## orthorhombic tridymite (SiO$_2$) (C222$_1$)
revTPSS results
volume: 15.7 Å^3/atom
observed: volume 15.08 Å³/atom (diffraction)

## InGaAlSb$_3$ (P3m1)
MACE-MPA-0+D3(BJ) (machine-learned potential) results
elastic constant C$_{44}$: 18.66 GPa
VRH Poisson's ratio: 0.314
empirical-model Hv: 3.320 GPa
polycrystalline longitudinal sound velocity: 3.942 km/s
transverse wave speed c$_T$ in a polycrystalline solid: 2.054 km/s
Debye temperature Θ$_D$ from the average sound velocity: 218.7 K

## WHfO4 (Cmmm)
PBE results
average DOS within approximately ±0.2 eV of the Fermi level: 0.747 states/eV per atom

## PdPt$_3$SiGe$_3$ (Pm)
PBEsol results
average DOS within approximately ±0.2 eV of the Fermi level: 0.245 states/eV per atom

## Ti$_7$NbN$_8$ (C2/m)
PBEsol results
volume: 9.4 Å^3/atom

## AlIn3PAs3 (Pm), at 6 GPa
HSE06+D3(BJ) results
calculated E$_g$ (direct): 1.526 eV

## GdGaAl$_2$O$_6$ (Cm)
PBEsol+U results
maximum atom-resolved spin moment: 6.855 μB

## AlSc$_2$InN$_4$ (I4/mmm)
MACE-MPA-0 (machine-learned potential) results
bulk modulus B$_0$: 203 GPa

## TiNbAl$_2$ (Pmmm), at a pressure of 3 GPa
PBEsol results
calculated band gap E$_g$: 0.00 eV

## HfTiTaN$_3$ (P$\bar{3}$m1)
LDA results
remark: doubtful: it includes the strain energy of another functional's geometry
formation enthalpy: -1.92 eV/atom

## YBaCuFeO$_5$ (P4mm), +2.4% equibiaxial strain in (001)
PBEsol results
total magnetic moment per atom: 0.49 μB/atom

## ZrTiO$_4$ (I$\bar{4}$m2), uniaxial ε_[110] = +2.4%, ε$_⊥$ = 0
PET-OMAD-S (machine-learned potential) results
strain energy E$_s$: 5.891 meV/atom
longitudinal stress in uniaxial tension (+) or compression (−): 6.090 GPa

## In$_2$Hf$_2$O$_7$ (C2/m), lattice fixed to that of In$_2$Ge$_2$O$_7$
PBE results
calculated band gap E$_g$: 2.32 eV

## GeSi2N4 (P21/m), at 5 GPa
PBEsol results
volume: 10.8 Å^3/atom

## PbZrO$_3$ (Amm2), +1% equibiaxial strain in (010)
LDA results
volume: 14.2 Å^3/atom
observed: unstrained PbZrO3 (Amm2): volume 14.36 Å³/atom (diffraction)

## CdGeSe$_2$ (P4mm)
r²SCAN+rVV10 results
theoretical density: 5.961 g/cm3
avg. NN distance r$_{NN}$: 2.721 Å
lattice constant a: 5.014 Å
lattice constant c: 3.800 Å
average distance from the Ge site to its 4 nearest neighbors: 2.739 Å

## BaCaW$_2$O$_8$ (I$\bar{4}$), at a pressure of 15 GPa
PBEsol results
effective mass of electrons: 2.10 m0

## w-BN (P63mc)
PET-OMAD-S (machine-learned potential) results
volume: 5.9 Å^3/atom
observed: BN (F-43m): volume 5.91 Å³/atom (diffraction)

## TiO$_2$ (C222$_1$)
LDA results
remark: without LO-TO splitting
highest phonon wavenumber at q = 0 (without LO–TO splitting): 1037 cm^-1
observed: TiO2 (rutile, P42/mnm): highest zone-centre phonon 826 cm⁻¹ (Raman)

## Ga5AlAs6 (R3), +3.6% biaxial strain in the (0001) plane
PBEsol results
remark: doubtful: so small a gap may close between the k-points
calculated band gap E$_g$: 0.06 eV

## MoSeTe (P3m1), at a pressure of 2 GPa
r²SCAN+rVV10 results
calculated band gap E$_g$: 0.00 eV

## Sr$_2$ZrSnO$_6$ (I4/m)
PBE results
volume: 14.2 Å^3/atom

## CoPdNiSi$_6$ (Imm2), uniaxially strained by -1.6% along [010]
PBEsol results
volume: 13.6 Å^3/atom

## anatase HfO$_2$ (I4$_1$/amd)
GW (G₀W₀@PBE) results
calculated band gap E$_g$: 6.28 eV
observed: HfO2 (phase not stated): band gap 5.8 eV (approximate value)

## AlGa$_3$O$_6$ (R3), lattice fixed to that of Sc$_3$AlO$_6$
r2SCAN results
directionally averaged hole effective mass (harmonic mean): 1.672 m0

## ScGa$_2$AlN$_4$ (Cm)
PET-MAD-S 1.6 (machine-learned potential) results
remark: without LO-TO splitting
highest phonon wavenumber at q = 0 (without LO–TO splitting): 717 cm^-1

## CaHf$_4$O$_8$ (R$\bar{3}$m)
PBE results
average DOS within approximately ±0.4 eV of the Fermi level: 0.292 states/eV per atom

## NbWS$_3$Se (P3m1), uniaxially strained by -1% along [11$\bar{2}$0]
PBE+D3(BJ) results
volume: 18.5 Å^3/atom

## PtGe (F$\bar{4}$3m), at a pressure of 4 GPa
vdW-DF-C09 results
average DOS within approximately ±0.2 eV of the Fermi level: 0.421 states/eV per atom
mean magnitude of the group velocity on the Fermi surface: 9.512 10⁵ m/s
elastic constant C$_{11}$: 123.0 GPa
elastic constant C$_{12}$: 138.3 GPa
elastic constant C$_{44}$: -25.52 GPa

## TaReS2Te2 (P-6m2)
r²SCAN+rVV10 results
average DOS within approximately ±0.2 eV of the Fermi level: 0.598 states/eV per atom

## SrPbHf2O6 (Pmm2)
PBE results
remark: doubtful
directionally averaged hole effective mass (harmonic mean): 1.742 m0

## TiN (P63/mmc)
PET-MAD-S 1.6 (machine-learned potential) results
remark: without LO-TO splitting
highest phonon wavenumber at q = 0 (without LO–TO splitting): 718 cm^-1